Simulation summary

- layered LiCoO2 (space group R-3m): PBE+D3 K_0 158 GPa; vs measured: bulk modulus 141 GPa (layered rhombohedral (O3), powder, 300 K, high-pressure synchrotron XRD)
- YAB (YAl3(BO3)4) (space group R32): PBE, Reuss's bound, as under hydrostatic pressure K_0 176 GPa